r²SCAN gives Mn₇Ge (space group I4mm, tetragonal) (remark: the magnetic order is undecided) a maximum local magnetic moment of 3.69 μ_B, a magnetic polarization J of 0.00 T, an absolute value of the spin polarization at EF of 0.00 % and a ferromagnetic stabilization energy relative to the lowest competing magnetic order of -180 meV per magnetic atom. r²SCAN gives BaCr₂As₂ (space group I4/mmm, tetragonal) a maximum local magnetic moment of 3.17 μ_B, a magnetic polarization J of 0.00 T, an absolute value of the spin polarization at EF of 0.00 % and a ferromagnetic stabilization energy relative to the lowest competing magnetic order of -134 meV per magnetic atom. Experiment gives BaCr2As2 (I4/mmm) an ordered moment of 1.88 μB (for Cr, at 2 K, by neutron diffraction, on a powder).